## Sc2(TeO3)3 (P63/m)
r2SCAN meta-GGA results
volume: 16.9 Å³/atom
experimental value: Sc2(TeO3)3 (P21/c): volume 14.97 Å³/atom (298 K, diffraction)

## Rh3PdSn2 (Pmc21), 119Sn Mössbauer spectrum
r2SCAN meta-GGA results
mean isomer shift against CaSnO3 or SnO2: 1.42 mm/s

## Sc2NpO6 (P4_2/mnm, tetragonal)
r2SCAN+U results
formation energy: -3.49 eV/atom

## Ba2GeS4 (P2_1/m, monoclinic)
r2SCAN+rVV10 results
elastic constant (C44): 21.2 GPa
elastic constant (C55): 24.6 GPa
elastic constant (C66): 13.4 GPa
elastic constant (C15): -17.7 GPa
elastic constant (C25): 0.6 GPa
elastic constant (C35): 1.4 GPa

## C16H6Cl2N4 (P2_1/c, monoclinic)
r2SCAN+rVV10 results
formation energy: 0.13 eV/atom

## CaPd3Sn2 (P6/mmm, hexagonal), 119Sn nuclear gamma resonance (NGR) spectrum
r2SCAN meta-GGA results
isomer shift against CaSnO3 or SnO2 (Sn): 1.67 mm/s
quadrupole splitting (Sn): 1.39 mm/s
field gradient Vzz (Sn): -16.7 ×10²¹ V/m²
field gradient's asymmetry (Sn): 0.00

## Nb5Mo4Cu (P4/mmm)
r2SCAN meta-GGA results
mean Bader basin volume (Nb): 15.1 Å³
mean Bader basin volume (Mo): 18.2 Å³
mean Bader basin volume (Cu): 15.1 Å³

## KTlMgF4 (I4mm, tetragonal)
r2SCAN meta-GGA results
volume: 15.5 Å³/atom